Computed values

At the PBE+U level, ilmenite nickel titanate (R$\bar{3}$) (+1.2% uniaxial strain along [1-100]) shows a highest spin moment of any atom of 1.745 Bohr magnetons. In experiments on unstrained NiTiO3 (R-3), the ordered moment is 2.25 μB (powder, for Ni, neutron diffraction).